At the DFT-LDA level, LiLuNiPb intermetallic [F-43m] shows a me* of 0.63 m_0. According to GGA-PBEsol, Y3IrCuNiAl3 [P-62m] has a formation energy per atom of -0.64 eV atom⁻¹. At the MS2 level, Cd3MgS2Te2 [Pmm2] (-1.6% (100) biaxial strain) shows a me* of 0.14 m_0. Experimentally, unstrained In2Si2O7 (C2/m) has a volume of 11.89 Å³/atom (300 K, diffraction). According to GGA-PBEsol, In2Si2O7 [C2/m] (-1.6% uniaxial strain along [001]) has a mean atomic volume of 12.0 Å3/atom. According to r²SCAN+D3(BJ), PtPdSe3S [C2/m] (P-1 order with 46% unlike pairs) has a crystallographic density Dx of 8.070 g/cm^3, an average nearest-neighbor distance of 2.454 Å, a cell parameter a of 12.86 Å, a unit-cell parameter b of 7.382 Å, a lattice constant c of 4.946 Å and a conventional unit-cell parameter β of 90.69 °. According to HSE, Fe7Pd9 intermetallic [I4/mmm] (+1% (110) biaxial strain) (remark: not the ground state) has a calculated bandgap of 0.00 eV. At the GGA-PBEsol level, Ni3Au [I4/mmm] (on the lattice of Ni3Cu) shows an average nearest-neighbor distance of 2.462 Å and a ⟨d⟩ from the Au site to its 12 NNs of 2.464 Å. At the r²SCAN+D3(BJ) level, TaSn3SSe7 [P3m1] shows a formation energy per atom of -0.54 eV atom⁻¹.